Simulation summary

Co1 O4 Ru2 (Fd-3m) / r2SCAN+U (remark: the magnetic order is undecided) / maximum local magnetic moment 2.44 μ_B / saturation magnetisation μ_0M_s 0.30 T / modulus of the electron spin polarization P(EF) 100 % / energy of the lowest non-ferromagnetic order relative to the ferromagnetic state -8 meV per magnetic atom
Fe1 O3 V1 (C2) / r2SCAN+U (remark: the magnetic order is undecided) / maximum local magnetic moment 3.87 μ_B / saturation magnetisation μ_0M_s 0.00 T; vs measured: Fe1 O3 V1 (phase not stated): saturation moment per atom = 0.03 μB (4.2 K, at 11 kG, weak net moment, vibrating coil magnetometer)
As2 Ba1 Cu3 Ge1 Mn2 (P4mm) / DFT (r2SCAN) / maximum local magnetic moment 3.74 μ_B / saturation magnetisation μ_0M_s 0.00 T / modulus of the electron spin polarization P(EF) 0.00 % / energy of the lowest non-ferromagnetic order relative to the ferromagnetic state -132 meV per magnetic atom
As2 Cs2 S1 V2 (Cmmm) / r2SCAN+rVV10 / maximum local magnetic moment 1.76 μ_B / saturation magnetisation μ_0M_s 0.00 T / modulus of the electron spin polarization P(EF) 0.00 % / energy of the lowest non-ferromagnetic order relative to the ferromagnetic state -15 meV per magnetic atom
BaSr2Mn4Hg2As4 (I4/mmm) / DFT (r2SCAN) / maximum local magnetic moment 3.91 μ_B / saturation magnetisation μ_0M_s 0.00 T / modulus of the electron spin polarization P(EF) 0.00 % / energy of the lowest non-ferromagnetic order relative to the ferromagnetic state -361 meV per magnetic atom
C1 Co8 F9 Mg4 N1 O39 Si16 (P1) / r2SCAN+U+rVV10 (remark: the magnetic order is undecided) / maximum local magnetic moment 2.63 μ_B / saturation magnetisation μ_0M_s 0.26 T / energy of the lowest non-ferromagnetic order relative to the ferromagnetic state 0.0 meV per magnetic atom
V2Mn (I4/mmm) / DFT (r2SCAN) (remark: the magnetic order is undecided) / maximum local magnetic moment 1.21 μ_B / saturation magnetisation μ_0M_s 0.00 T / modulus of the electron spin polarization P(EF) 0.00 % / energy of the lowest non-ferromagnetic order relative to the ferromagnetic state -2 meV per magnetic atom
Fe4 Ge3 (Cmcm) / DFT (r2SCAN) (remark: the magnetic order is undecided) / maximum local magnetic moment 2.67 μ_B / saturation magnetisation μ_0M_s 0.00 T / modulus of the electron spin polarization P(EF) 0.00 % / energy of the lowest non-ferromagnetic order relative to the ferromagnetic state -17 meV per magnetic atom
ε-Fe2N (P-31m) / DFT (r2SCAN) (remark: the magnetic order is undecided) / maximum local magnetic moment 2.66 μ_B / saturation magnetisation μ_0M_s 0.73 T / modulus of the electron spin polarization P(EF) 7 % / energy of the lowest non-ferromagnetic order relative to the ferromagnetic state -15 meV per magnetic atom; vs measured: Fe2N (Pbcn): ordered moment = 0.06 μB (for Fe, average moment per Fe); Fe2N (ζ, Pbcn): saturation moment per atom = 0.033 μB (0 K)
Nd2 O6 Ti1 V1 (P21/c) / hybrid DFT (HSE06) (remark: 4f moments left out) / maximum local magnetic moment 2.11 μ_B / saturation magnetisation μ_0M_s 0.00 T / energy of the lowest non-ferromagnetic order relative to the ferromagnetic state -11 meV per magnetic atom
Co5 Li1 Mn6 N24 Si12 (P1) / DFT (r2SCAN) / maximum local magnetic moment 3.82 μ_B / saturation magnetisation μ_0M_s 0.09 T / energy of the lowest non-ferromagnetic order relative to the ferromagnetic state -193 meV per magnetic atom
Cu1 Ir1 O3 (P21212) / DFT (r2SCAN) / maximum local magnetic moment 0.50 μ_B / saturation magnetisation μ_0M_s 0.00 T / modulus of the electron spin polarization P(EF) 0.00 %
Ca1 Ni1 O4 Sc1 (Pnma) / r2SCAN+U / maximum local magnetic moment 1.87 μ_B / saturation magnetisation μ_0M_s 0.00 T / energy of the lowest non-ferromagnetic order relative to the ferromagnetic state -9 meV per magnetic atom
Co1 Pd4 Pt1 Sc1 Ti1 (P4/mmm) / DFT (r2SCAN) / maximum local magnetic moment 1.83 μ_B / saturation magnetisation μ_0M_s 0.14 T / modulus of the electron spin polarization P(EF) 76 % / energy of the lowest non-ferromagnetic order relative to the ferromagnetic state 26 meV per magnetic atom
Mo1 Nb1 S5 Zr1 (P3) / r2SCAN+rVV10 (remark: the magnetic order is undecided) / maximum local magnetic moment 0.32 μ_B / saturation magnetisation μ_0M_s 0.00 T / modulus of the electron spin polarization P(EF) 0.00 % / energy of the lowest non-ferromagnetic order relative to the ferromagnetic state -3 meV per magnetic atom
Co1 Fe3 Sb4 Ti4 (P-43m) / DFT (r2SCAN) / maximum local magnetic moment 1.92 μ_B / saturation magnetisation μ_0M_s 0.16 T / modulus of the electron spin polarization P(EF) 95 % / energy of the lowest non-ferromagnetic order relative to the ferromagnetic state 19 meV per magnetic atom